Calculated properties

At the LDA level, C₁₀H₁₂O₈ [P1̄, #2] (6 GPa) shows a calculated band gap of 2.8 eV.
According to HISS, Eu₂Pt₆Si [C2/m, #12] has a calculated band gap of 0.0 eV.
At the HSE06 level, SrCaTi₄O₁₀ [P1, #1] shows a calculated band gap of 4.6 eV.
At the HSE06 level, Rb₂CaPbBr₆ [Fm3̄m, #225] shows a calculated band gap of 4.6 eV.
According to PBEsol+SOC, TaMn₂P₂ [I4/mmm, #139] (at the lattice parameters of ZrMn₂P₂) has a calculated band gap of 0.0 eV.
At the HISS level, C₄H₆N₆O₃ [C2/c, #15] shows a calculated band gap of 3.9 eV.
At the MVS level, Bi₂OS₂ [P4/nmm, #129] (8 GPa) shows a calculated band gap of 1.1 eV. In the lab, Bi2OS2 (tetragonal layered, CeOBiS2 type, P4/nmm) at ambient pressure shows a band gap of 0.99 eV (powder, diffuse reflectance).
According to HSE06+D3, C₅H₆N₄S [P2₁, #4] has a calculated band gap of 2.2 eV.
According to r2SCAN, Zr₂NiSbP [P6₃/mmc, #194] (ε_biax = +3.6% in the (0001) plane, all other strains zero) has a calculated band gap of 0.0 eV.
At the PBEsol level, HfZrNb₆N₈ [Fmmm, #69] shows a calculated band gap of 0.0 eV.
At the PBEsol+D3 level, SrHOI [P6₃mc, #186] shows a calculated band gap of 3.5 eV.
According to HSE06+D3(BJ), C₆H₈N₂O₃ [C2/c, #15] has a calculated band gap of 4.5 eV.
At the TASK level, W₂MoSe₂Te₄ [P3m1, #156] shows a calculated band gap of 0.3 eV.
At the r2SCAN level, TaVAl₆ [Amm2, #38] shows a calculated band gap of 0.0 eV.
According to HSE06, Na₂PbSiSe₄ [I4̄2m, #121] has a calculated band gap of 2.7 eV.
According to HSE06, In2TiF6 [C2/m] has a calculated band gap of 2.0 eV.
At the r2SCAN level, KTlI₂ [R3̄m, #166] shows a calculated band gap of 3.5 eV.
According to PBEsol+DMFT, Cs₂AuRhCl₆ [Fm3̄m, #225] has a calculated band gap of 0.4 eV.
At the PBEsol+DMFT level, cubic perovskite AgNiF₃ shows a calculated band gap of 2.5 eV.
According to HSE06, Ba₃Mg₆Pt₃Ag₂Au [Fmm2, #42] (-1.5% (010) biaxial strain) has a calculated band gap of 0.0 eV.
According to PBEsol, InCrO₂ [C2/m, #12] (ε_biax = +1.5% in the (010) plane, all other strains zero) has a calculated band gap of 0.0 eV.
At the PBEsol level, Cu₈Al₃ [C2/m, #12] shows a calculated band gap of 0.0 eV.
At the HSEsol level, TiAg₂Al [Fm3̄m, #225] shows a calculated band gap of 0.0 eV.
At the HSE12 level, ordered In₀.₈Ga₀.₂N [I4̄, #82] (ε_biax = +2.4% in the (001) plane, all other strains zero) shows a calculated band gap of 1.0 eV. Experimentally, In0.8Ga0.2N (alloy, P63mc) has a band gap of 0.98 eV (film, 10 K, photoluminescence).